DFT results

DD-r2SCANH run on HfAl₂O₅ (Cmcm, #63) finished: calculated E_gap = 8.39 eV
HSE06 run on Sr4PtPd (C2/m), on the lattice of Ba4PtPd finished: calculated E_gap = 0.00 eV
PBEsol run on Sn₂Au (R3̄m, #166), shear strain of +1.5% between the [112̄0] and [0001] directions finished: calculated E_gap = 0.00 eV [expt.: unstrained Sn2Au (Pbca): band gap 0 eV (a metal, no gap)]
evGW@r2SCAN run on InAgSeTe (I2₁2₁2₁, #24) finished: calculated E_gap = 0.81 eV
TPSSh run on hexagonal Na₃Sb (P6₃/mmc, #194), pressure: 4 GPa finished: calculated E_gap = 1.45 eV [expt.: Na3Sb (hexagonal, Na3As type, P63/mmc): band gap 1.1 eV (n-type)]
HSEsol run on ScGaAl2N4 (Cmmm) finished: calculated E_gap = 3.38 eV
HSE06 run on V2TiSiC4 (P3m1), +2.25% uniaxial strain along [0001] finished: calculated E_gap = 0.00 eV
HSE06 run on AlTaTiC (P6̄m2, #187) finished: calculated E_gap = 0.00 eV
SG4 run on Zn₄PbTe₅ (Imm2, #44), lattice fixed to that of HgZn₄Te₅ finished: calculated E_gap = 0.89 eV
HSE06 run on GaTa₂B (R3m, #160) finished: calculated E_gap = 0.00 eV
rVV10 run on CsLaTe2 (R3m), +2.4% uniaxial strain along [11-20] finished: calculated E_gap = 1.59 eV
DD-RSH-CAM run on Cd₃Be₃Se₂Te₄ (P3m1, #156) finished: calculated E_gap = 1.41 eV
PBEsol+DMFT run on TiTaCN (R3m, #160) finished: calculated E_gap = 0.00 eV
HISS run on La2BiO2 (I4/mmm) finished: calculated E_gap = 0.00 eV
r²SCAN run on NiCr₄AgS₈ (F4̄3m, #216) (remark: doubtful) finished: calculated E_gap = 0.00 eV
PBEsol0+SOC run on ordered Si₀.₅Ge₀.₁Sn₀.₄ (I4̄m2, #119), pressure: 2 GPa finished: calculated E_gap = 1.25 eV
HSE06 run on ordered Ba₀.₅Sr₀.₅Sc₂S₂Se₂ (C222, #21) finished: calculated E_gap = 3.26 eV
LC-ωPBE run on AgIn₄LaS₈ (R3m, #160) finished: calculated E_gap = 5.94 eV
HSE06 run on V2CuSi (P4/mmm), on the lattice of V2CuAl finished: calculated E_gap = 0.00 eV
DD-r2SCANH run on BiAg₂NaBr₃Cl₃ (P1, #1) finished: calculated E_gap = 4.70 eV
HSE03 run on GaCuNiLa (R3m, #160), ε = +3% along [11̄00], all other strain components zero finished: calculated E_gap = 0.00 eV
HSE06 run on In₂CaSi₂ (C2/m, #12) finished: calculated E_gap = 0.00 eV
DD-r2SCANH+SOC run on ordered In₀.₅Ga₀.₅Se₀.₅Te₀.₅ (P3m1, #156), -1% biaxial strain parallel to (0001) finished: calculated E_gap = 0.98 eV
r²SCAN run on Co₃GeAl₂ (P4/mmm, #123) finished: calculated E_gap = 0.00 eV
DD-RSH-CAM run on HfY₂MgO₆ (R3̄, #148), lattice fixed to that of MgLa₂HfO₆ finished: calculated E_gap = 6.91 eV
r2SCAN+rVV10 run on PbTlBr₃ (R3c, #161) finished: calculated E_gap = 2.95 eV
r²SCAN run on ordered In₀.₂Ga₀.₈Sb (R3m, #160), -1.2% biaxial strain parallel to (0001) (remark: doubtful: the gap is so narrow that the bands may be crossed or inverted) finished: calculated E_gap = 0.10 eV
N12-SX run on Zr2MgAl (Cmmm), on the lattice of Zr2ZnAl finished: calculated E_gap = 0.00 eV
HSE12 run on GaB₂Sb₃ (P3m1, #156) (remark: doubtful) finished: calculated E_gap = 0.40 eV
optB88-vdW run on Ag₄TiY (Cmmm, #65), lattice fixed to that of YScAg₄ finished: calculated E_gap = 0.00 eV
RS-DDH run on β-HgCu₂I₄, +3% [001] uniaxial strain finished: calculated E_gap = 2.01 eV [expt.: HgCu2I4 (I-42m): band gap 1.96 eV (film, optical measurement)]
HSE06 run on Mo₂W (P4/nmm, #129), lattice fixed to that of TaMo₂ finished: calculated E_gap = 0.00 eV